- naquite (iron monosilicide): AM05 magnetic moment 0.00 μB/atom [measured: FeSi (phase not stated): saturation moment per atom = 0.1 μB (5 K, disordered alloy, per Fe atom, magnetisation measurements)]
- diamond (carbon): HSE06+D3 (remark: of the electrons alone, at long wavelengths) n 2.36, optical birefringence 0.000 [measured: refractive index = 2.42 (diamond, average index); C (graphite, P63/mmc): size of the birefringence = 0.5 (single crystal)]
- corundum-type Mg4Nb2O9: r²SCAN+D3 unit-cell edge length a 5.141 angstrom, unit-cell parameter c 13.949 angstrom [measured: a = 5.171 Å (Nb2Mn4O9 type)]
- K3GdF6 [P21/c, #14]: HSE06+D3 Gd spin magnetic moment m_s 6.84 μ_B
- ScRh3 [Pm-3m]: rev-vdW-DF2 magnetic moment 0.00 μB/atom
- cubic Laves phase HfV2: r²SCAN+D3 unit-cell edge length a 7.316 angstrom [measured: a = 7.387 Å (diffraction)]
- lanthanum oxytelluride (La2O2Te) [I4/mmm, #139], structure from r2SCAN relaxation: QSGW computed bandgap energy 3.56 eV
- Na6Si3OS8 [P21/c, #14]: SCAN computed bandgap energy 4.12 eV [measured: Na6Si3OS8 (monoclinic): band gap = 3.57 eV]
- AuCd-type MoPt: r²SCAN cohesive energy (E_c) 6.00 eV atom⁻¹
- InAlP2 [I-42d, #122]: vdW-DF2 unit-cell edge length a 5.834 angstrom, unit-cell parameter c 11.577 angstrom
- orthorhombic lead(II) bromide, after r2SCAN+rVV10 structural relaxation: QSGW with the vertex computed bandgap energy 5.24 eV [measured: band gap = 4.1 eV (8 K, two-photon excitation spectroscopy)]
- Na2In2GeS6 [Cc, #9]: optB86b-vdW E_form -0.79 eV atom⁻¹